Computed values

K₄BeP₂ (space group R3̄m, rhombohedral) by GGA-PBE -> calculated bandgap energy 1.13 eV
L11 NiCu, uniaxial strain ∥ [11̄00]: -2.4% by WC -> calculated bandgap energy 0.00 eV
Ti3PtSi4 (space group P21/m), +2.4% uniaxial strain along [100], other dimensions held by GGA-PBEsol -> near-Fermi-level density of states (DOS, window half-width ≈ 0.4 eV) 0.533 states/eV per atom
SnSe (space group P63/mmc) by rev-vdW-DF2 -> density 5.930 g/cc, avg. NN distance r_NN 3.034 Å, cell parameter a 4.119 Å, c-axis length 7.534 Å, closest interatomic contact involving tin 3.034 Å; vs observed: SnSe (orthorhombic, Pnma): density = 6.179 g/cm³ (300 K)
NbW2MoSi8 (space group Cmmm), +1.5% biaxial strain in the (100) plane by r²SCAN -> energy difference ΔE with respect to the unstrained lattice 10.20 meV per atom, average in-plane stress (tensile positive) 7.814 GPa
fcc titanium by EAM (force field) -> mean atomic volume 17.9 Å3/atom; vs observed: Ti (P63/mmc): volume = 17.64 Å³/atom (diffraction)
manganese copper nitride (space group P4̄m2, tetragonal) by MACE-MPA-0 (machine-learned potential) (remark: doubtful) -> mean atomic volume 11.1 Å3/atom
Ga₃AgSn (space group R3m, rhombohedral) by GGA-PBEsol -> near-Fermi-level density of states (DOS, window half-width ≈ 0.2 eV) 0.356 states/eV per atom
Zr₃GeO₈ (space group Immm, orthorhombic), uniaxial strain ∥ [010]: -1% by rigid-ion Morse (force field) -> mean atomic volume 11.9 Å3/atom; vs observed: unstrained Zr3GeO8 (I-42m): volume = 10.91 Å³/atom (diffraction)
KTaO3 (space group Pm-3m), -1.5% uniaxial strain along [110] by GW (G0W0 from PBE) -> calculated smallest valence-to-conduction band gap at the same k-point 4.046 eV; vs observed: unstrained KTaO3 (Pm-3m): smallest direct gap = 4.35 eV (single crystal, spectroscopic ellipsometry)
4H-silicon carbide, (0001)-plane biaxial strain: +1.5% by GGA-PBEsol -> frequency of the lowest Γ-point optical mode (negative values denote imaginary frequencies) 188.8 1/cm, average high-frequency dielectric constant 7.279; vs observed: unstrained SiC (4H, P63mc): electronic permittivity = 6.78 (along c)
ordered Sn₀.₅Ge₀.₅ (space group Imm2, orthorhombic), uniaxial strain ∥ [010]: -1% by MACE-MPA-0 (machine-learned potential) -> energy difference ΔE with respect to the unstrained lattice 0.429 meV per atom, uniaxial normal stress (compression negative) -0.479 GPa
NbWSO₃, isolated sheet by GGA-PBEsol -> avg. NN distance r_NN 2.097 Å, thickness d from the bottommost to the topmost atom 3.337 Å, cell parameter a 5.904 Å, cell parameter along the b axis 10.29 Å, ⟨d⟩ from the O site to its 3 NNs 2.052 Å
Mn₃FeSi₄ (space group R3, rhombohedral) by PET-OMat-S (machine-learned potential) -> mean atomic volume 11.4 Å3/atom
ordered In₀.₇₅Al₀.₂₅N (space group Pm, monoclinic) by PBE0@PBE -> calculated bandgap energy 2.00 eV
Cu3Au-type PdCu₃ by PET-OMAD-S (machine-learned potential) -> frequency of the lowest Γ-point optical mode (negative values denote imaginary frequencies) 147.2 1/cm